{"compound": "Tl4V2O7", "space_group": "P-3m1", "method": "PBE+U", "lattice parameter along the a axis [Å]": 6.092, "cell length c [Å]": 7.941, "experiment": "a = 5.939, c = 7.732 Å (293 K, diffraction)"}
{"compound": "GaAlP₂", "space_group": "#160", "system": "+4.5% biaxial strain in the (0001) plane", "method": "PBEsol", "lattice parameter along the a axis [Å]": 4.031, "cell length c [Å]": 18.50, "density [g cm⁻³]": 3.037, "mean NN distance [Å]": 2.368, "shortest Ga–X distance (X in the first shell) [Å]": 2.368, "longest Ga bond length in the first coordination shell [Å]": 2.437}